When GaInSbCl (#156) is calculated with LDA (VWN), the density of electronic states g(E) within roughly 0.2 eV on either side of the Fermi level is 0.283 states/eV per atom. We ran r2SCAN on ThNiPb (P-62m) and found that its density of electronic states g(E) within roughly 0.2 eV on either side of the Fermi level is 0.607 states/eV per atom. When ReMoO6 (P4mm) (on the lattice of WMoO6) is calculated with PBEsol, the density of electronic states g(E) within roughly 0.2 eV on either side of the Fermi level is 0.196 states/eV per atom, the GH is 79.99 GPa, the Hill-averaged Young's modulus is 197.8 GPa, the elastic tensor component C11 is 332.7 GPa, the elastic tensor component C12 is 198.1 GPa and the elastic tensor component C13 is 80.13 GPa. We ran PBE on R8 germanium (under biaxial strain of +2% in the (0001) plane) (remark: doubtful) and found that its density of electronic states g(E) within roughly 0.2 eV on either side of the Fermi level is 0.149 states/eV per atom. We ran LAK on MoTi2N3 (#71) and found that its density of electronic states g(E) within roughly 0.2 eV on either side of the Fermi level is 0.408 states/eV per atom. We ran PBE on an atomically thin sheet of titanium dichloride (lattice parameters set to TiS2 values) and found that its density of electronic states g(E) within roughly 0.2 eV on either side of the Fermi level is 0.977 states/eV per atom. We ran PBE on Al2PBr (#166) and found that its density of electronic states g(E) within roughly 0.2 eV on either side of the Fermi level is 0.431 states/eV per atom. We ran PBE on Ni3PtSiGe3 (#6) ((001) in-plane biaxial strain of -3.6%, no out-of-plane cell relaxation) and found that its density of electronic states g(E) within roughly 0.2 eV on either side of the Fermi level is 0.328 states/eV per atom. When TaTiSe2Te2 (#6) is calculated with PBE, the density of electronic states g(E) within roughly 0.2 eV on either side of the Fermi level is 0.542 states/eV per atom. We ran PBE on CoMoSi (#216) ((001) in-plane biaxial strain of -3%, no out-of-plane cell relaxation) and found that its density of electronic states g(E) within roughly 0.2 eV on either side of the Fermi level is 1.229 states/eV per atom, its Fermi velocity averaged over the Fermi surface is 2.059 10⁵ m/s, its spin polarization near the Fermi level is 33.60 % and its largest on-site spin moment is 0.390 μB. When AlGaNAs (#156) (+2.4% [11-20] uniaxial strain) is calculated with RPBE, the density of electronic states g(E) within roughly 0.2 eV on either side of the Fermi level is 0.089 states/eV per atom. We ran PBEsol on B2 ZrPt and found that its density of electronic states g(E) within roughly 0.2 eV on either side of the Fermi level is 1.031 states/eV per atom and its Fermi velocity averaged over the Fermi surface is 5.542 10⁵ m/s. When B33 ZrNi (Cmcm) (at 10 GPa) is calculated with PBEsol, the density of electronic states g(E) within roughly 0.2 eV on either side of the Fermi level is 0.703 states/eV per atom, the Fermi velocity averaged over the Fermi surface is 3.163 10⁵ m/s and the melting point is 1605 K. Experiment gives ZrNi (Cmcm) at ambient pressure a melting point of 1533 K (quoted from the Ni-Zr phase diagram). We ran PBEsol on RuAl2 (#140) (at a pressure of 9 GPa) and found that its density of electronic states g(E) within roughly 0.2 eV on either side of the Fermi level is 0.374 states/eV per atom. We ran MS2 on ZrAu2SrSe4 (#44) and found that its density of electronic states g(E) within roughly 0.2 eV on either side of the Fermi level is 0.138 states/eV per atom. We ran PBE on Ti2HfN3 (#71) (+2.4% [100] uniaxial strain) and found that its density of electronic states g(E) within roughly 0.2 eV on either side of the Fermi level is 0.424 states/eV per atom, its energy relative to the unstrained structure is 7.130 meV/atom and its uniaxial stress (tension positive) is 9.264 GPa.